DFT results

[hybrid DFT (HSE06)] LaYTl2S4 [#10], Cl incorporated on the S sublattice (ClS) (next to 2 La, 3 Tl and 1 Y), 1 in 16: theoretical max. energy gap near EF = 2.287 eV, theoretical E_LUMO − E_HOMO = 0.000 eV
[DFT-PBEsol] GaBAs2 [#42], neutral Ga-on-B antisite defect (GaB) (site 1 of 2), 32-atom cell: theoretical max. energy gap near EF = 0.445 eV, theoretical E_LUMO − E_HOMO = 0.445 eV
[hybrid DFT (HSE06)] monoclinic HfO2 [#14], Mg incorporated on the Hf sublattice (MgHf), 12.5% Mg: theoretical max. energy gap near EF = 3.844 eV, theoretical E_LUMO − E_HOMO = 1.467 eV, net spin magnetization integrated over the cell = 2 μB, largest atomic spin magnetic moment = 0.630 μB [expt.: undoped HfO2 (monoclinic, P21/c): band gap 6.0 eV (approximate)]
[hybrid DFT (HSE06)] Na2TaVSe4 [#187], I incorporated on the Se sublattice (I_Se) (3-fold site), 1 in 16 (remark: doubtful): theoretical max. energy gap near EF = 0.375 eV, theoretical E_LUMO − E_HOMO = 0.375 eV, net spin magnetization integrated over the cell = 5 μB, largest atomic spin magnetic moment = 2.156 μB
[hybrid DFT (HSE06)] Hg2NiTeO6 [#148] (remark: not the ground state): theoretical max. energy gap near EF = 1.786 eV, theoretical E_LUMO − E_HOMO = 1.786 eV, largest atomic spin magnetic moment = 1.756 μB
[hybrid DFT (HSE06)] CdHg4Zn3Te8 [#35], Bi incorporated on the Zn sublattice (BiZn) (site 2 of 2), 1 in 6: theoretical max. energy gap near EF = 0.491 eV, theoretical E_LUMO − E_HOMO = 0.000 eV
[hybrid DFT (HSE06)] BaPbCl4 [P4/mmm]: theoretical max. energy gap near EF = 4.274 eV, theoretical E_LUMO − E_HOMO = 4.274 eV
[M11] SiSn [#25]: theoretical max. energy gap near EF = 5.148 eV, theoretical E_LUMO − E_HOMO = 5.148 eV
[hybrid DFT (HSE06)] Ti3Pt2NiSi3 [P3m1], Co substituting for Pt (site 1 of 2), 1 in 8: theoretical max. energy gap near EF = 1.226 eV, theoretical E_LUMO − E_HOMO = 0.000 eV
[WC] CdZn5Te6 [Cm], Li substituting for Zn (site 4 of 5), 10% Li: theoretical max. energy gap near EF = 0.997 eV, theoretical E_LUMO − E_HOMO = 0.000 eV
[HSEsol] M-YTaO4 [#15], C incorporated on the O sublattice (CO) (3-fold site), 6.25% C: theoretical max. energy gap near EF = 2.451 eV, theoretical E_LUMO − E_HOMO = 2.451 eV, net spin magnetization integrated over the cell = 2 μB, largest atomic spin magnetic moment = 1.051 μB [expt.: undoped YTaO4 (C2/c): optical gap 5.0 eV (single crystal, absorption edge from Tauc plots of polarized transmittance)]
[r2SCAN+rVV10] Rb2HgC4N4 [#141]: theoretical max. energy gap near EF = 6.344 eV, theoretical E_LUMO − E_HOMO = 6.344 eV
[DFT (r2SCAN)] Cd2In3AlO8 [#166], Sn incorporated on the In sublattice (SnIn), 1 in 6: theoretical max. energy gap near EF = 1.513 eV, theoretical E_LUMO − E_HOMO = 0.000 eV
[DFT (r2SCAN)] ScInS2 [#166], Cd incorporated on the In sublattice (CdIn), 1 in 7: theoretical max. energy gap near EF = 0.314 eV, theoretical E_LUMO − E_HOMO = 0.000 eV
[DFT (LDA)] CaSn2O4 [#74], Ge incorporated on the Sn sublattice (GeSn) (6-fold site), 1 in 8: theoretical max. energy gap near EF = 1.343 eV, theoretical E_LUMO − E_HOMO = 1.343 eV
[M08-SO] InGa2AlP4 [Pmm2], neutral Ga-on-Al antisite, 32-atom cell: theoretical max. energy gap near EF = 3.806 eV, theoretical E_LUMO − E_HOMO = 3.806 eV
[DD-r2SCANH] LiYW2O8 [#13]: theoretical max. energy gap near EF = 6.239 eV, theoretical E_LUMO − E_HOMO = 6.239 eV
[hybrid DFT (HSE06)] KV3O8 [#11]: theoretical max. energy gap near EF = 3.494 eV, theoretical E_LUMO − E_HOMO = 3.494 eV [expt.: band gap 1.91 eV (powder, diffuse reflectance)]
[DFT (r2SCAN)] In4SiS4 [#9]: theoretical max. energy gap near EF = 0.790 eV, theoretical E_LUMO − E_HOMO = 0.790 eV
[r2SCAN0] BaCN2 [#167], Ca incorporated on the Ba sublattice (CaBa), 1 in 12: theoretical max. energy gap near EF = 4.201 eV, theoretical E_LUMO − E_HOMO = 4.201 eV
[DFT-PBEsol] perovskite YGaO3 [#62], Hf incorporated on the Y sublattice (HfY), 12.5% Hf: theoretical max. energy gap near EF = 3.722 eV, theoretical E_LUMO − E_HOMO = 0.000 eV
[evGW@r2SCAN] In7Te10 [#155]: theoretical max. energy gap near EF = 2.170 eV, theoretical E_LUMO − E_HOMO = 2.170 eV
[DD-RSH-CAM] CrOF3 [#76], neutral F vacancy (VF) (site 2 of 3), 40-atom cell: theoretical max. energy gap near EF = 5.744 eV, theoretical E_LUMO − E_HOMO = 5.744 eV, net spin magnetization integrated over the cell = 9 μB, largest atomic spin magnetic moment = 2.072 μB
[DD-r2SCANH+SOC] PtN2 [#205], Pb incorporated on the Pt sublattice (PbPt), 1 in 16: theoretical max. energy gap near EF = 1.652 eV, theoretical E_LUMO − E_HOMO = 1.652 eV